Simulation summary

ordered AlP0.5As0.25Sb0.25 in Pmm2; GFN1-xTB (tight binding); shear modulus (VRH average) 28.22 GPa; polycrystalline Young's modulus (Hill) 74.51 GPa; ω_max(Γ) of the simulation cell 409.2 cm⁻¹; ν_VRH 0.320; empirical-model Hv 4.261 GPa; polycrystalline longitudinal sound velocity 5.579 km s⁻¹
cesium aluminum bromide in Pnma; PBEsol; calculated direct gap Eg,dir 4.162 eV
ReO3-type aluminum trifluoride, neutral native F interstitial, simulation box of 32 atoms; r2SCAN; net μ_spin per cell 1 Bohr magnetons; maximum local spin moment 0.614 Bohr magnetons
(11-20)-oriented WC-type niobium mononitride surface, 7.3 Å thick layer; PW91; DOS within ~0.2 eV of EF 0.541 states/eV per atom
germanium(IV) nitride in P31c; HSE06@PBE; calculated largest spacing between adjacent energy levels near the Fermi level 3.684 eV; calculated occupied-unoccupied gap 3.684 eV
hafnium germanide Hf3Ge2 in P4/mbm, neutral Hf vacancy defect (6-fold site), simulation box of 30 atoms; r2SCAN; DOS within ~0.4 eV of EF 0.605 states/eV per atom
(110)-oriented iridium surface, 4.1 Å thick layer; SevenNet-0 (machine-learned potential); surface formation energy 2.62 J m⁻²
In3Ga3PAs5 in Pmm2, neutral As vacancy defect (site 1 of 3), simulation box of 24 atoms; rSCAN (remark: doubtful: the moment doesn't fit the electron count, so bands are partly filled on this k-mesh); net μ_spin per cell 0.889 Bohr magnetons; maximum local spin moment 0.094 Bohr magnetons
α-SnSe in Pnma, sheet, 3 layers; HSE06; calculated direct gap Eg,dir 1.444 eV; vs measured: bulk SnSe (orthorhombic layered Pmcn, Pnma): smallest direct gap = 1.05 eV (300 K, polarised white-light reflection/transmission)
barium lithium fluoride in Pm-3m; PBEsol; lattice parameter a 3.955 Å; vs measured: a = 3.996 Å (inverse cubic perovskite, X-ray powder diffraction)
(11-20)-oriented PbSnSSe surface in R3m, 8.5 Å thick layer; PBEsol; ionisation energy 4.44 eV
K3TaSb2O9 in P-3m1, neutral O vacancy defect (next to 2 Sb), 30-atom simulation cell, with respect to the elemental phases; PBEsol (remark: doubtful: it includes the strain energy of another functional's geometry); E_f 3.24 eV
(111)-oriented bcc chromium metal surface, 5.7 Å thick layer; LDA (VWN) (remark: doubtful: it includes the strain energy of another functional's geometry); surface formation energy 4.09 J m⁻²; vs measured: Cr (Im-3m): mean surface energy = 2.3 J/m² (solid-vapor, at the melting point)
ordered Zn0.5Cd0.5O in P4/mmm; PBE+D3(BJ) (remark: doubtful); DOS within ~0.4 eV of EF 0.044 states/eV per atom
boron nitride, neutral antisite N on the B sublattice in a sheet, simulation box of 32 atoms; PBE; ionisation energy 4.49 eV
gallium aluminum nitride Ga5AlN6 in P31m, (10-10) surface plane, 9.5 Å thick layer; vdW-DF-C09; ionisation energy 5.98 eV